First-principles data

cubic Pb₂HfTiO₆ [#225]
functional: PBE+U
incompressibility: 165 GPa

tetragonal PdPt [#123], lattice fixed to that of NiPt
functional: DFT (PBEsol)
density of electronic states g(E) within roughly 0.2 eV on either side of the Fermi level: 1.339 states/eV per atom
average Fermi velocity: 4.382 10⁵ m/s
VRH shear modulus G: 130.7 GPa
Hill-averaged Young's modulus: 360.2 GPa
elastic constant C11: 633.9 GPa
elastic constant C12: 377.1 GPa

Ruddlesden-Popper Sr₂SnO₄ [#139]
functional: r2SCAN meta-GGA
average electron effective mass: 0.36 m0

trigonal VNb₃S₄Se₄ [#164]
functional: PBE+D3(BJ)
net spin moment: 0.06 μB/atom

orthorhombic Mn₂Fe₃Ni₇ [#69], -0.5% (001) biaxial strain
functional: DFT (PBEsol)
net spin moment: 1.45 μB/atom

orthorhombic PHF₂ [#19], at 3 GPa
functional: r2SCAN+D3(BJ)
largest H–ligand distance in the first coordination shell: 1.398 Å
relative volume change: -13.39 %

monoclinic Pr₂NiPtO₆ [#14]
functional: PBE+U
lattice parameter a: 5.510 Å
b lattice parameter: 5.799 Å
lattice parameter c: 9.624 Å
conventional-cell β: 124.9 degrees

AuCu3-type YIn₃
functional: DFT (PBEsol)
crystallographic density Dx: 7.553 g/cc
mean nearest-neighbor separation: 3.230 Å
lattice parameter a: 4.567 Å
mean distance d_avg of the 12 nearest atoms from the Y site: 3.230 Å
expt.: a = 4.593 Å